At the LDA level, trigonal PdAuIn₂ in P-3m1 shows a volume per atom of 20.1 A^3/atom.

According to r²SCAN, rhombohedral Cr₃N₂ in R-3m has a volume per atom of 8.7 A^3/atom.

According to PBEsol, monoclinic Cd₂C₃ in C2/m has a volume per atom of 14.6 A^3/atom.

At the MACE-MPA-0 (machine-learned potential) level, rhombohedral Ni₃C (nickel carbide) in R-3c ((0001)-plane biaxial strain: -1.2%) shows a volume per atom of 9.7 A^3/atom.

At the PBEsol level, rhombohedral La₃FeBi in R3m ((0001)-plane biaxial strain: +1%) shows a volume per atom of 28.4 A^3/atom.

According to PBEsol, rock-salt InAs in Fm-3m (+2% biaxial strain in the (001) plane) has a volume per atom of 23.3 A^3/atom. As measured, unstrained InAs (F-43m) has a volume of 27.79 Å³/atom (diffraction).

At the r²SCAN level, tetragonal LuZrTi₂P₂ in I4mm ((001)-plane biaxial strain: -0.75%) shows a volume per atom of 16.9 A^3/atom.

At the PET-OMat-S (machine-learned potential) level, tetragonal Ni₆AlSi in P4/mmm shows a volume per atom of 11.0 A^3/atom.

At the PBEsol level, Ba3SSe2 in Immm shows a volume per atom of 34.0 A^3/atom.

At the r²SCAN level, orthorhombic Ag₃Y₆Al₂In in Immm shows a volume per atom of 24.5 A^3/atom.

According to OFR2, cubic Nb₃Ru in Fm-3m has a volume per atom of 16.4 A^3/atom.

At the PBEsol level, ThSi2-type YSi2 in I41/amd shows a volume per atom of 18.7 A^3/atom. When YSi2 (P6/mmm) is measured, the volume is 17.53 Å³/atom (diffraction).

According to r²SCAN, orthorhombic Ba₂PbF₆ in Immm ((010)-plane biaxial strain: +0.8%) has a volume per atom of 19.1 A^3/atom.

At the HSE06 level, orthorhombic MnAu₅ in Cmmm shows a volume per atom of 17.4 A^3/atom.

According to rVV10, YBrCl2 in P1 has a volume per atom of 31.6 A^3/atom.

According to SevenNet-l3i5 (machine-learned potential), orthorhombic FeRuPt₄ in Cmmm has a volume per atom of 14.8 A^3/atom.

According to HSE06, Ta2Au in Fmmm has a volume per atom of 17.6 A^3/atom.

According to PBEsol, rhombohedral K₃Ag₃P₂ in R-3m has a volume per atom of 25.7 A^3/atom.

At the r²SCAN level, monoclinic ordered Y₂Hf₀.₅Zr₀.₅Zn₃ in C2/m shows a volume per atom of 20.9 A^3/atom.

According to HSE12s+SOC, orthorhombic IrCu₂Al₄ in Cmmm has a volume per atom of 14.4 A^3/atom.

According to HSE06, zinc-blende HgSe in F-43m (-1% biaxial strain in the (111) plane) has a volume per atom of 29.2 A^3/atom. As measured, unstrained HgSe (F-43m) has a volume of 28.15 Å³/atom (diffraction).

At the PBEsol level, tetragonal LaY₄ in I4/m shows a volume per atom of 31.7 A^3/atom.

According to HSE12s, rhombohedral CuSnSbTe in R3m has a volume per atom of 30.4 A^3/atom.

According to HSE06, orthorhombic Hf₂PtAl₃ in Cmmm has a volume per atom of 17.2 A^3/atom.